We ran DFT-r2SCAN on orthorhombic CdZrNi2In (Cmmm) (uniaxial [001] strain of +0.5%) and found that its DOS within ~0.2 eV of EF is 0.560 states/eV per atom.
We ran DFT-PBEsol on NaNbO3 (Pm-3m) and found that its theoretical bandgap is 1.62 eV. When it is measured, the band gap is 3.29 eV (cubic perovskite).
When MgZnO2 (P3m1) is calculated with rigid-ion Morse (force field), the average volume per atom is 11.8 Å^3/atom.
We ran MACE-MPA-0+D3(BJ) (machine-learned potential) on cotunnite HfO2 (Pnma) (+2% biaxial strain in (010), no Poisson relaxation) and found that its total energy per atom referenced to zero strain is 14.86 meV/atom and its average in-plane normal stress (+ tensile, − compressive) is 11.19 GPa.
We ran LDA (VWN) on cubic PtNiSi (F-43m) and found that its DOS within ~0.2 eV of EF is 0.595 states/eV per atom and its ⟨vF⟩ is 6.772 10⁵ m/s.
We ran DFT-PBE on cubic AlCu (Pm-3m) (under 6 GPa) and found that its average volume per atom is 12.8 Å^3/atom. Measurements on AlCu (C2/m) at ambient pressure find a volume of 14.03 Å³/atom (diffraction).
We ran rVV10 on hexagonal AlBN2 (P-6m2) and found that its cell length a is 2.882 Å, its c-axis length is 6.518 Å, its mass per unit volume is 2.331 g/cm^3 and its mean nearest-neighbour distance is 1.664 Å.
We ran DFT (LDA) on orthorhombic Si2N2O (Cmc2_1) (uniaxial [100] strain of -1.2%) (remark: doubtful) and found that its hole effective mass (harmonic mean over directions) is 2.646 m_0.